Computed values

NaNiH3 (Pm-3m) | r²SCAN linear response, Monte Carlo | AFM transition temperature T_N from linear-response J<sub>ij</sub> 791 K
AcPtGe (P6<sub>3</sub>/mmc) | r2SCAN | crystal density 11.07 g/cm3 | energy relative to competing phases 30 meV/atom | crystal binding energy relative to isolated atoms 5.50 eV atom⁻¹ | D(E<sub>F</sub>) 0.93 per eV per atom
HfIr3 (P63/mmc) | r2SCAN | total magnetic moment per atom 0.00 μB per atom
Li2MgTa2O7 (Cm) | r2SCAN | shear modulus 69 GPa | modulus of elasticity in tension 175 GPa
C16 Zr2Ni (I4/mcm) | r²SCAN+rVV10 | E<sub>f</sub> -0.30 eV atom⁻¹ [measured: formation enthalpy = -112 kJ/mol (powder, calorimetry)]
Cs3LiPb4 (Pmmn) | r2SCAN | atomic volume 46.7 Å^3/atom
(Se3S5)(Br2)2 (Cm) | r²SCAN+D4 | E<sub>f</sub> 0.02 eV atom⁻¹
VTeCl6 (P-31m) | r²SCAN+U | E<sub>f</sub> -0.98 eV atom⁻¹
Cs<sub>2</sub>LiTlF<sub>6</sub> (Fm-3m) | HSE06 | atomic volume 17.3 Å^3/atom
LiSnN (R3m) | vdW-DF-cx | theoretical electronic band gap 1.04 eV
KNaMn2O4 (P21) | r²SCAN+U+rVV10 | crystal density 4.04 g/cm3 | energy relative to competing phases 46 meV/atom
Cu3VSe4 (I-42m) | PBE | atomic volume 21.3 Å^3/atom